Computed values

r²SCAN predicts that PtPdGeSi (space group #26) has a lattice parameter a of 3.590 Å, a lattice constant b of 6.136 Å, a cell length c of 5.667 Å, a mass density of 10.70 g/cm3, an avg. NN distance r_NN of 2.459 Å and a min. internuclear distance of 2.436 Å.
rev-vdW-DF2 gives the S_{I} defect in indium(I) iodide (space group #63) (1 in 12) a lattice parameter a of 4.798 Å, a lattice constant b of 12.71 Å, a cell length c of 4.613 Å, an average distance from the dopant site to its 5 nearest neighbors of 2.875 Å and a lattice volume change on a per-atom basis of -5.025 %.
GGA-PBEsol predicts that the Ga_{Si} defect in sinoite (disilicon dinitride oxide) (25% Ga) has a lattice parameter a of 9.147 Å, a lattice constant b of 5.591 Å, a cell length c of 5.002 Å, an average distance from the dopant site to its 4 nearest neighbors of 1.879 Å and a lattice volume change on a per-atom basis of 6.576 %.
GGA-PBE gives zinc sulfide (space group #8) a lattice parameter a of 6.667 Å, a lattice constant b of 3.849 Å and a cell length c of 19.02 Å.
GGA-PBE predicts that the As_{S} defect (site 2 of 3) in wurtz-stannite Li₂CdSnS₄ (1 in 16) has a lattice parameter a of 7.994 Å, a lattice constant b of 7.124 Å, a cell length c of 6.657 Å, an average distance from the dopant site to its 4 nearest neighbors of 2.661 Å and a lattice volume change on a per-atom basis of 1.297 %.
GGA-PBEsol predicts that a sheet of ZrSeTe has a lattice parameter a of 3.813 Å, an avg. NN distance r_NN of 2.738 Å, a geometric thickness (center to center of the outermost atoms) of 3.375 Å and a mean interatomic distance between tellurium and its 3 nearest neighbouring atoms of 2.900 Å.
GGA-PBE predicts that the Sb_{Si} defect (next to 2 C) in Si₄CGe₃ (space group #38) (1 in 16) has a lattice parameter a of 3.843 Å, a lattice constant b of 7.510 Å, a cell length c of 10.66 Å, an average distance from the dopant site to its 2 nearest neighbors of 2.689 Å and a lattice volume change on a per-atom basis of 2.130 %.
GGA-PBEsol gives Mg substituting for Al in Al3V2As3 (space group R32) (8.33% Mg) a lattice parameter a of 6.843 Å, a cell length c of 9.047 Å, an average distance from the dopant site to its 14 nearest neighbors of 2.927 Å and a lattice volume change on a per-atom basis of 0.848 %.
rVV10 gives AlN (space group P-6m2) a lattice parameter a of 3.147 Å, a cell length c of 6.002 Å, a mass density of 2.645 g/cm3, an avg. NN distance r_NN of 1.817 Å and a mean interatomic distance between aluminum and its 3 nearest neighbouring atoms of 1.817 Å. Measurements on AlN (P63mc) find a density of 3.255 g/cm³.
GGA-PBEsol gives CsKH₂ (space group #166) a lattice parameter a of 4.169 Å and a cell length c of 20.82 Å.
r²SCAN predicts that Li₂ZrTeO₆ (space group #146) has a lattice parameter a of 5.163 Å and a cell length c of 13.89 Å. Experimentally, it has a = 5.172, c = 13.847 Å (powder XRD).
GGA-PBE gives Ni substituting for Li in Li2FeCoP2 (space group P-4m2) (1 in 8) a lattice parameter a of 3.646 Å, a cell length c of 5.743 Å, an average distance from the dopant site to its 9 nearest neighbors of 2.677 Å and a lattice volume change on a per-atom basis of -3.031 %.
LDA gives the Au_{Mn} defect in MnHfO₃ (space group #161) (1 in 8) a lattice parameter a of 5.269 Å, a cell length c of 14.25 Å, an average distance from the dopant site to its 6 nearest neighbors of 2.558 Å and a lattice volume change on a per-atom basis of 0.786 %.
GGA-PBE gives ScAlN2 (space group P3m1) a lattice parameter a of 3.341 Å and a cell length c of 5.198 Å.
GGA-PBE gives the Mg_{Na} defect (6-fold site) in sodium ferrate (space group #63) (25% Mg) a lattice parameter a of 5.632 Å, a lattice constant b of 9.023 Å, a cell length c of 7.113 Å, an average distance from the dopant site to its 6 nearest neighbors of 2.117 Å and a lattice volume change on a per-atom basis of -9.153 %.
GGA-PBEsol predicts that the Mn_{Si} defect in Sn₄SiGe₃ (space group #156) (under +3% of biaxial strain in the (0001) plane (on the ordered crystal's own axes), 1 in 4) has a lattice parameter a of 4.414 Å, a cell length c of 13.73 Å, an average distance from the dopant site to its 4 nearest neighbors of 2.635 Å and a lattice volume change on a per-atom basis of -1.591 %.
GGA-PBEsol predicts that mercury selenide (space group #160) (under -1.2% of biaxial strain in the (111) plane) has a lattice parameter a of 4.294 Å and a cell length c of 10.74 Å.
GGA-PBE predicts that In₄Sb₃As (space group #215) has a lattice parameter a of 6.527 Å, a mass density of 5.371 g/cm3, an avg. NN distance r_NN of 2.779 Å and a mean interatomic distance between antimony and its 4 nearest neighbouring atoms of 2.860 Å.
GGA-PBE gives wurtzite gallium phosphide a lattice parameter a of 3.880 Å, a cell length c of 6.394 Å, a mass density of 4.012 g/cm3, an avg. NN distance r_NN of 2.380 Å and a min. internuclear distance of 2.380 Å. Measurements on GaP (P63mc) find a = 3.839, c = 6.34 Å (nanostructure, powder X-ray diffraction). Measurements on GaP (cubic, F-43m) find a density of 4.138 g/cm³ (300 K).
GGA-PBEsol gives Mo substituting for Ti in ZrTi4N5 (space group I4/m) (1 in 16) a lattice parameter a of 6.783 Å, a cell length c of 4.293 Å, an average distance from the dopant site to its 6 nearest neighbors of 2.185 Å and a lattice volume change on a per-atom basis of 0.242 %.
PBE+D3(BJ) predicts that InGaSSe (space group #156) has a lattice parameter a of 3.811 Å, a cell length c of 16.11 Å, a mass density of 4.845 g/cm3, an avg. NN distance r_NN of 2.510 Å and a mean interlayer spacing ⟨d⟩ of 8.056 Å.
r2SCAN+D3(BJ) gives the Cl_{Te} defect (site 1 of 2) in W₄S₃Se₃Te₂ (space group #156) (1 in 6) a lattice parameter a of 3.282 Å, a cell length c of 26.26 Å, an average distance from the dopant site to its 3 nearest neighbors of 2.484 Å and a lattice volume change on a per-atom basis of -1.083 %.
GGA-PBEsol predicts that the O_{N} defect (site 2 of 3) in HfZr₄N₅ (space group #12) (1 in 15) has a lattice parameter a of 5.556 Å, a lattice constant b of 16.07 Å, a cell length c of 3.209 Å, an average distance from the dopant site to its 6 nearest neighbors of 2.335 Å and a lattice volume change on a per-atom basis of 0.041 %.
GGA-PBEsol predicts that cuprite (cuprous oxide) has a lattice parameter a of 4.224 Å, a mass density of 6.304 g/cm3, an avg. NN distance r_NN of 1.829 Å and a min. internuclear distance of 1.829 Å. Measurements on Cu2O (Pn-3m) find a = 4.25 Å and a density of 6.14 g/cm³ (cuprite, 298 K, specific gravity).
GGA-PBE predicts that the Hg_{B} defect in GaAlBAs₃ (space group #20) (1 in 4) has a lattice parameter a of 5.498 Å, a lattice constant b of 16.77 Å, a cell length c of 5.540 Å, an average distance from the dopant site to its 4 nearest neighbors of 2.580 Å and a lattice volume change on a per-atom basis of 6.481 %.
GGA-PBEsol gives GeSn₂N₄ (space group #11) a lattice parameter a of 8.523 Å, a lattice constant b of 3.309 Å, a cell length c of 8.610 Å, a mass density of 5.727 g/cm3, an avg. NN distance r_NN of 1.923 Å and an angle β between the conventional lattice vectors a and c of 119.1 degrees.
r2SCAN+D3(BJ) gives Bi2InSbTe6 (space group Pm) a lattice parameter a of 7.499 Å, a lattice constant b of 4.336 Å, a cell length c of 10.59 Å, a mass density of 7.030 g/cm3, an avg. NN distance r_NN of 3.003 Å and an angle β between the conventional lattice vectors a and c of 103.0 degrees.
PBE+D3(BJ) predicts that Se (space group P3121) (under +3% of biaxial strain in the (0001) plane) has a lattice parameter a of 4.183 Å and a cell length c of 5.049 Å. When unstrained Se (trigonal chain structure, P3121) is measured, a = 4.368, c = 4.958 Å (x-ray diffraction).
PBE+D3(BJ) predicts that HfZrSnS₆ (space group #156) has a lattice parameter a of 3.632 Å and a cell length c of 17.28 Å.
GGA-PBEsol predicts that the Pb_{In} defect in indium bismuthide (space group #216) (1 in 16) has a lattice parameter a of 6.725 Å, an average distance from the dopant site to its 4 nearest neighbors of 3.017 Å and a lattice volume change on a per-atom basis of 1.081 %.
r²SCAN gives the N_{S} defect in CdMgSSe (space group #25) (1 in 8) a lattice parameter a of 4.081 Å, a lattice constant b of 4.159 Å, a cell length c of 5.867 Å, an average distance from the dopant site to its 4 nearest neighbors of 2.099 Å and a lattice volume change on a per-atom basis of -3.113 %.
GGA-PBE gives the Al_{Si} defect in α-ThSi2-type lanthanum disilicide (space group #141) (1 in 20) a lattice parameter a of 4.335 Å, a cell length c of 13.95 Å, an average distance from the dopant site to its 3 nearest neighbors of 2.442 Å and a lattice volume change on a per-atom basis of 0.520 %.